Benchmark for CeAs (Fm-3m)

### Volume
| source | value | notes |
|---|---|---|
| lab | 27.82 Å³/atom | diffraction |
| r²SCAN | 28.23 Å³/atom | calculated |
| r²SCAN+U | 28.73 Å³/atom | calculated |
| r²SCAN+rVV10 | 27.74 Å³/atom | calculated |
| PBE | 26.83 Å³/atom | calculated |

### Lattice constant a
| source | value | notes |
|---|---|---|
| lab | 6.078 Å | NaCl type |
| lab | 6.06 Å | NaCl type (B1) |
| PBEsol | 5.879 Å | calculated |

### Cohesive energy
| source | value | notes |
|---|---|---|
| lab | 247 kcal/mol, or 5.36 eV per atom | six-coordinate structure |
| r²SCAN+rVV10 | 5.42 eV/atom | calculated |
| PBE | 5.1 eV/atom | calculated |
| r²SCAN | 5.17 eV/atom | calculated |

### Formation energy
| source | value | notes |
|---|---|---|
| lab | -68.9 kcal/mol, or -1.49 eV/atom | formation enthalpy, NaCl structure |
| PBE | -1.426 eV/atom | calculated |
| r²SCAN+rVV10 | -1.717 eV/atom | calculated |
| r²SCAN | -1.752 eV/atom | calculated |